Q: What does HLE16 give for germanium disulfide (GeS2) (I-42d) (+2.4% axial strain along [110] at fixed cross-section)?
A: The theoretical smallest direct gap is 3.091 eV.

Task: estimate the B1WC result for Rb4HCl2Br (P2/m) (-1% [100] uniaxial strain).
Answer: theoretical smallest direct gap 4.844 eV

Task: estimate the LDA result for KLaO2 (R-3m) (at 5 GPa).
Answer: theoretical smallest direct gap 3.322 eV

Q: What does HSE06 give for LaYSe3 (Pnma)?
A: The theoretical smallest direct gap is 2.854 eV and the directional harmonic mean hole mass ⟨1/mh*⟩⁻¹ is 0.433 m_e.

Task: estimate the HSE06 result for ordered Si0.125Ge0.875 (P-4m2) (under 2 GPa).
Answer: theoretical smallest direct gap 1.084 eV

Q: What does HSEsol give for copper germanium sulfide (Cu2GeS3) (Imm2) (-2.25% [010] uniaxial strain) (remark: doubtful)?
A: The theoretical smallest direct gap is 0.769 eV.
When unstrained Cu2GeS3 (Cc) is measured, the band gap is 1.59 eV (exciton photoluminescence).

Task: estimate the HSE06 result for CaGe4O9 (C2) ((010) in-plane biaxial strain of -1%).
Answer: theoretical smallest direct gap 5.250 eV

Q: What does HSE06 give for MgZn4SeTe4 (Imm2) (+2.4% uniaxial strain along [001], other dimensions held)?
A: The theoretical smallest direct gap is 2.115 eV.